Fe1 Lu3 Mn1 O14 Sb3 (space group R-3m) / GGA-PBEsol (remark: not the ground state) / net moment: 0.41 μB per atom
Ca3 O9 Ru1 Ti1 Zr1 (space group Amm2) / GGA-PBEsol / net moment: 0.06 μB per atom
intermetallic Co6PtPd (space group Fm-3m) / AM05 / net moment: 1.34 μB per atom
titanium aluminum nitride TiAl3N4 (space group Pm-3m), in the unit cell of Al3InN4 / GGA-PBEsol / net moment: 0.02 μB per atom
Mn2RuC6P6 (space group P-31m) / HSE06 hybrid DFT / net moment: 0.00 μB per atom
Gd2Zn2In (space group P4/mbm) / HSE06 hybrid DFT / net moment: 3.06 μB per atom
uranium iridium germanide UIr2Ge2 (space group I4/mmm), (001) plane strained biaxially by +3% / HSE06 hybrid DFT (remark: not the ground state) / net moment: 0.54 μB per atom
tantalum rhenium sulfide Ta4ReS10 (space group Cm), in the unit cell of Ta4ReSe10 / GGA-PBEsol / net moment: 0.00 μB per atom
cobalt platinum vanadium silicide CoPtV2Si4 (space group Pm) / vdW-DF-cx / net moment: 0.03 μB per atom
nickel, (110) plane strained biaxially by +0.5% / OFR2 / net moment: 0.67 μB per atom [measured: unstrained Ni (Fm-3m): saturation moment per atom 0.616 μB]
intermetallic MgMnRh2 (space group Fm-3m), in the unit cell of MgTaRh2 / LAK / net moment: 1.16 μB per atom
NiTaF6 (space group Fm-3m) / GGA-PBEsol / net moment: 0.13 μB per atom
intermetallic TaRuPt4 (space group F-43m) / GGA-PBEsol / net moment: 0.19 μB per atom
intermetallic Co5In2Ni (space group R3m) / GGA-PBEsol / net moment: 1.03 μB per atom
Fe5RuPd4 (space group Cmmm) / v2-sregTM / net moment: 1.52 μB per atom
iron platinum palladium arsenide FePt4PdAs (space group P4/mmm), in the unit cell of FePt4PdP / r2SCAN meta-GGA / net moment: 0.00 μB per atom
silver manganese iodide AgMnI4 (space group C2) / r2SCAN meta-GGA (remark: not the ground state) / net moment: 0.00 μB per atom
Cl2 Cr1 O2 Tl1 (space group Pmm2), FM / GGA-PBEsol / net moment: 0.50 μB per atom
cadmium iridium oxide Cd2IrO4 (space group P2/m), in the unit cell of Mn2IrO4 / optB88-vdW / net moment: 0.10 μB per atom
intermetallic Rh2CoBi (space group I4/mmm) / r2SCAN meta-GGA / net moment: 0.58 μB per atom
uranium digermanide (space group Cmmm) / r2SCAN+SOC / net moment: 0.65 μB per atom [measured: saturation moment per atom 0.47 μB (single crystal, 2 K, SQUID magnetometry)]
intermetallic CoPt (space group Pnma) / r2SCAN+rVV10 / net moment: 1.22 μB per atom [measured: CoPt (L1_0, P4/mmm): saturation moment per atom 0.95 μB (sample only partially ordered, neutron diffraction)]
NdPd2Pb2 (space group I4/mmm) / mBEEF (remark: not the ground state) / net moment: 0.79 μB per atom
cesium trichlorovanadate(II) (space group P63/mmc) / AM05+U+SOC (remark: doubtful) / net moment: 0.60 μB per atom
L10 NiPt (space group P4/mmm) / r2SCAN+SOC / net moment: 0.59 μB per atom [measured: NiPt (disordered, Fm-3m): saturation moment per atom 0.25 μB (disordered, vibrating sample magnetometer)]
Ce2 Cl1 N1 O1 (space group P3m1), ordered P3m1 structure with 50% unlike-atom pairs / GGA-PBEsol / net moment: 0.40 μB per atom
PdCrSe4 (space group P2/m), spins ferromagnetic / rev-vdW-DF2 / net moment: 0.41 μB per atom
Cr2TaMoC4 (space group P2/m) / GGA-PBEsol / net moment: 0.37 μB per atom
intermetallic U2Ni3Al (space group P63/mmc), +2.4% [11-20] uniaxial strain / PBEsol+SOC (remark: doubtful) / net moment: 0.24 μB per atom
Ir7Ni3 (space group C2/m), +0.75% biaxial strain in the (001) plane / BEEF-vdW (remark: doubtful) / net moment: 0.24 μB per atom
intermetallic MnCo (space group Cmmm) / LDA+SOC (remark: not the ground state) / net moment: 0.00 μB per atom
intermetallic ZrNi7 (space group P-6m2), in the unit cell of NbNi7 / HSE06 hybrid DFT / net moment: 0.39 μB per atom